H interstitial in an amorphous In-Si mixed oxide (In:Si = 5:1 by moles of metal), q = +1, O–H group with O–In = 2.25, 2.30, 2.32 Å and H···O = 2.3 Å to the next O by DFT (r2SCAN) (remark: a learned potential made the glass; this method's wavenumbers just missed their lab check) → harmonic O–H stretch wavenumber 3640 cm-1, bond length d(O-H) 0.973 Å, net Bader charge of H 0.60 e
C5H5 adsorbed on the Hf/N-terminated HfN(100) surface, slab area 1.54 × 10⁻¹⁴ cm² per cell by rev-vdW-DF2 → work function Φ at 0.6 nm⁻² 2.99 eV, mean net charge per adsorbate from Bader analysis, coverage 0.6 per nm² -0.68 e, work function Φ at 1.3 nm⁻² 3.12 eV, mean net charge per adsorbate from Bader analysis, coverage 1.3 per nm² -0.67 e, work function Φ at 1.9 nm⁻² 3.24 eV, mean net charge per adsorbate from Bader analysis, coverage 1.9 per nm² -0.67 e
loss of I⁻ from CF2ClI on gas-phase electron attachment to leave neutral CF2Cl by r²SCAN-D4//ωB97X-D3(BJ) (remark: not checked against measurements) → thermodynamic threshold energy at 0 K -1.06 eV
Ni(tmeda)Cl2* + AlCl2* → Ni(tmeda)Cl* + AlCl3* on the Al/Ni-terminated NiAl(110) surface, tmeda: tetramethylethylenediamine by rev-vdW-DF2 (remark: this method missed its lab check; the saddle is only one stage's, and another may be higher; a lower minimum lies just before the saddle; DFT didn't follow the whole path) → activation energy relative to the separately adsorbed reactants 0.23 eV
bare ruthenium(0001), tricarbonyl(trimethylenemethane)ruthenium adsorbed on a full inhibitor layer of benzaldehyde (bound by benzaldehyde → C7H5O* + ½ H2; 2.5 per nm²), less one molecule per cell,, 1.57 nm² of surface per supercell by r²SCAN+rVV10 (remark: it binds more strongly between the inhibitors) → minimum H(molecule)–Ru(surface) distance 2.73 Å, elevation of the precursor's Ru above the highest non-hydrogen atom of the undisturbed layer 2.8 Å, Bader net charge of the adsorbate -0.06 e
aqueous GeH2(OH)-SiH3 + F⁻ reaction (Ge–Si cleavage, SiGe cluster model), 3 extra explicit H2O, [etchant] = 1 M, associative pathway by DLPNO-CCSD(T)/CBS//B3LYP-D4 plus ωB97M-V/SMD solvation (remark: this method missed its lab check) → complexation free energy at 25 °C (reactant complex minus separated reactants) 31.5 kJ/mol, free energy of intermediate 1 (adduct) at 25 °C with respect to the separated reactants 55.0 kJ/mol, Gibbs free energy of the second intermediate (bond cleaved, new group on the central atom) relative to the separated reactants at 25 °C 136.1 kJ/mol, free energy of the third intermediate, with the bond cleaved and a new group attached to the centre, with respect to the isolated reactants at 25 °C 146.1 kJ/mol, Gibbs free energy change at 25 °C from the separated reactants to transition state 4 (H-transfer step) 157.5 kJ/mol, Gibbs free energy of the product complex relative to the separated reactants at 25 °C 33.9 kJ/mol
gaseous SiFBr3, name: tribromofluorosilane by binary-encounter-Bethe (BEB) theory on Hartree-Fock orbitals with an ωB97M-V threshold (remark: not checked against measurements) → maximum total electron ionization cross section σ_max 14.0 Å², electron energy at the ionization cross section maximum 69 eV
methylated amorphous SiO2 (a model of SiOCH), with 2.8 Si-CH3 and 1.4 OH per nm², full inhibitor layer of FC6H4NH2 (bound by FC6H4NH2 → C6H5NF* + H*, opening a bond of the surface), 1.45 nm² cell, 3.4 molecules per nm² by HSE06-D3(BJ)//r²SCAN+rVV10 (remark: r2SCAN+rVV10 missed its lab check on layers' densities and losses; one patch of a glass that a learned potential made; the slab may have a lower form; this layer may not form) → total reaction energy of the layer divided by its number of molecules -0.58 eV, reaction energy for reinstating the most weakly bound molecule in the layer -0.28 eV
amorphous InGaZnO_x (In/Ga/Zn molar ratio 2/1/3), Zn atom (bonded to 4 O; 3.87 Å from the defect) at interstitial H (charge -1; as H on metal; nearest metals Ga at 1.7 Å, Zn at 2.0 Å, Zn at 2.4 Å, Zn at 2.8 Å and Zn at 3.2 Å) by DFT (r2SCAN) (remark: not checked against measurements; a learned potential made the glass; usually not the lowest form at this charge; without the cell's charged background, about 0.2 eV higher per unit of positive charge; with the core hole its sign may differ) → initial-state chemical shift of the Zn 1s binding energy from its mean in the defect-free film -0.29 eV, defect-induced initial-state shift in the Zn 1s binding energy of the same atom -0.36 eV
Li-Pt-Al compound LiPtAl2 (Fm-3m, no. 225) by DFT (r2SCAN) → cell length a 6.049 Å [measured: a = 5.991 Å (diffraction)]
the aqueous equilibrium [TiO(HPO4)(H2O)4] ⇌ [Ti(HPO4)(OH)3(H2O)2]⁻ + H⁺, ligand, in any protonation state: phosphate by ωB97M-V/SMD//B3LYP-D4 with 12 explicit outer waters plus a DLPNO-CCSD(T) correction found without them (remark: the same calculation in ωB97M-V/SMD missed its lab check; the method's mean absolute error on like measurements is 1.9 log units) → dissociation constant (pKa, 25 °C) 9.6
the gas-phase dissociative ionization e⁻ + SnH2(iPr) → SnH(iPr)⁺ + H + 2 e⁻ by CCSD(T)//ωB97X-D3(BJ) (remark: not checked against measurements) → thermodynamic threshold energy at 0 K 9.72 eV
clean TiN (100) facet, reaction WF6 → WF5* + F* at a full inhibitor layer of bis(dimethylamino)dimethylsilane (bound by SiMe2(NMe2)2 → SiC4H12N* + C2H6N*; 1.1 per nm²), A = 1.78 nm², P = 10 Pa by transition-state theory on rev-vdW-DF2//r²SCAN+rVV10 (remark: not checked against measurements; with estimated vibrations) → log10 of net reaction events per site per second at 250 °C, disregarding competing reactions 4.1, log10 of net reaction events per site per second at 400 °C, disregarding competing reactions 4.1, log10 of net reaction events per site per second at 550 °C, disregarding competing reactions 4.0
wurtzite-type Al0.75Sc0.25N with zinc substituted on 2.08% and zirconium on 2.08% of the cation sites, zero pressure, one Al34Sc12ZrZnN48 SQS, single-domain state by DFT (PBEsol) (remark: not checked against measurements) → elastic tensor component C11 304 GPa, elastic tensor component C12 145 GPa, elastic tensor component C13 128 GPa, elastic tensor component C33 221 GPa, elastic tensor component C44 95 GPa
gaseous MgHCl⁻, doublet, anion of: chlorohydridomagnesium by ωB97X-D3(BJ) → internuclear separation R(Mg–H) 1.780 Å, internuclear separation R(Mg–Cl) 2.325 Å, chlorine–magnesium–hydrogen angle 118 degrees
β-Si3N4(0001) with a mixed termination of 6.0 NH2 nm⁻² and 6.0 NH nm⁻², etch step (*N)2(*NH)Si(OCH3) + HF(g) + H2O(g) → (*N)2(*NH)SiF + CH3OH(g) + H2O(g) (HF replacing OCH3, with H2O as the proton's relay), simulation box with 1.50 nm² in-plane area by rev-vdW-DF2//r²SCAN+rVV10 (remark: not checked against measurements) → co-adsorption energy of the two reactant molecules (negative if bound) -1.26 eV, net energy change from isolated reactants to isolated products -0.45 eV, E(adsorbed products) − E(separated reactants) -1.30 eV, ΔE for desorbing both volatile reaction products 0.85 eV
Mo (Im-3m), in biaxial tension in (100), equal strains in the plane, free along its normal by DFT (r2SCAN) → perpendicular strain ε_⊥ at an in-plane biaxial strain of 9% -6.5 %, perpendicular strain ε_⊥ at an in-plane biaxial strain of 9.5% -7.5 %, perpendicular strain ε_⊥ at an in-plane biaxial strain of 10% -9.2 %
WF6 on θ-TaN(0001) with a full NH layer in place of the next N layer, molecularly adsorbed at 1.12 per nm² by rev-vdW-DF2 (remark: not checked against measurements; an idealized termination) → adsorption energy E_ads (negative = exothermic) -0.82 eV
amorphous InGaZnO4 of low density (5.24 g/cm³), O atom (bonded to 2 In and 1 Ga; 2.93 Å from the defect) at interstitial H (charge -1; as H on metal; nearest metals Zn at 1.7 Å, Zn at 1.8 Å, Zn at 3.5 Å, Ga at 3.6 Å and In at 3.7 Å) by DFT (r2SCAN) (remark: not checked against measurements; a learned potential made the glass; usually not the lowest form at this charge; includes a lasting rearrangement of the glass; without the cell's charged background, about 0.2 eV higher per unit of positive charge; with the core hole its sign may differ) → initial-state chemical shift of the O 1s binding energy from its mean in the defect-free film -0.03 eV, defect-induced initial-state shift in the O 1s binding energy of the same atom -0.21 eV
bare α-Al2O3(0001), ordered monolayer of the phosphonic acid C12H11O3P (R-PO(OH)2 → RPO3H* + H*, R = biphenyl-4-yl, H* on a surface anion), 3.41 molecules per nm², 2 per cell by BEEF-vdW on rev-vdW-DF2 geometries (remark: this kind of calculation missed its lab check; such changes were mostly too negative; protons moved, so the layer isn't quite the equation's product; includes a rearrangement of the surface) → work function change upon coating (vacuum level shift, no band bending) -1.12 eV
Si dangling bond (Ge, O, Si back bonds) near the interface in HfO2/SiO2/Si0.75Ge0.25(001) strained to match Si, 0.6 Å into the Si0.75Ge0.25 from interface 1, the upper (001) face of Si0.75Ge0.25 against SiO2, total charge 0, reaction: Si• + HF → Si-F + H by LC-ωPBE + transition-state theory with a kT/h prefactor (remark: one path at one site in one model; the released atom ends up bonded, not free; an end point may not be fully relaxed; the reactants have a lower arrangement; not checked against measurements) → log10 of the ZPE-corrected forward rate constant in s⁻¹ at 125 °C -2.7, log10 of the ZPE-corrected forward rate constant in s⁻¹ at 400 °C 3.9
bare RuAl(110), surface Ru atom (bonded to 6 Al and 4 Ru, and to F of the adsorbate; level with the adsorbate-free surface's top heavy atom; one of 2 alike) beside reacted SiF4 (split into F3Si (on Ru) and F (on Al and Ru)), coverage 1.00 per nm² by r²SCAN+rVV10 (remark: other products may be lower) → min. Ru-Al bond distance 2.50 Å, maximum Ru–Al bond length 2.76 Å, min. Ru-Ru bond distance 2.86 Å, Ru-Ru bond length (max) 3.05 Å, surface–adsorbate Ru–F bond length 2.37 Å
hydroxylated m-ZrO2(-111), bridging OH coverage 4.5 nm⁻², reaction MoCl5 → MoCl4* + Cl* at a full inhibitor layer of aniline (bound by aniline + OH* → C6H6N* + H2O; 2.3 per nm²), 1.33 nm² of surface per supercell by r²SCAN+rVV10 (remark: not checked against measurements; other bonds change too) → energy change of reaction from isolated reactants to adsorbed products -1.84 eV
cubic boron arsenide (F-43m, no. 216), point defect S_As, defect charge +1, concentration 1e20 cm⁻³, carrier-phonon scattering not included by r²SCAN + T-matrix and Boltzmann transport (remark: this method missed its lab check on dopants that give free carriers) → κ_ph at T = 200 K 347 W m⁻¹ K⁻¹, κ_ph at T = 400 K 211 W m⁻¹ K⁻¹, κ_ph at T = 600 K 161 W m⁻¹ K⁻¹